crystal  space group  system  theory  remark  result  observed
LaSH  P-6m2  -  PBEsol  -  frequency of the lowest Γ-point optical mode (negative values denote imaginary frequencies) 207.1 cm⁻¹  -
MgZrCoIn  F-43m  -  SevenNet-0 (machine-learned potential)  -  V/N 17.7 Å^3/atom  -
SrNiTeO6  P312  -  MS1  doubtful  reciprocal of the direction-averaged inverse hole effective mass 3.993 m_e  -
P4SeO7  P-1  -  rev-vdW-DF2  -  cell parameter a 6.715 Å; b-axis length 7.147 Å; unit-cell parameter c 8.163 Å; calculated density 2.784 g/cm3; average nearest-neighbour interatomic distance 1.631 Å  -
CdWN2  P63/mmc  constrained to the ZnWN2 lattice  PBEsol  -  reciprocal of the direction-averaged inverse hole effective mass 0.781 m_e; shear modulus (VRH average) 163.3 GPa; VRH Young's modulus 438.2 GPa; C11 680.4 GPa; C12 351.0 GPa  -
ZrVSi2O7  C2  ferromagnetic configuration  r2SCAN  -  magnetic moment 0.27 μB per atom  -
AlSiGe2C3N  Pm  -  HISS+SOC  -  theoretical lowest direct bandgap 4.622 eV; reciprocal of the direction-averaged inverse hole effective mass 0.523 m_e  -
C7H4Br2O  P21/m  ε_biax = +1.5% in the (010) plane  HSE06+D3  -  V/N 13.6 Å^3/atom  unstrained C7H4Br2O (P21/m): volume 12.96 Å³/atom (123 K, diffraction)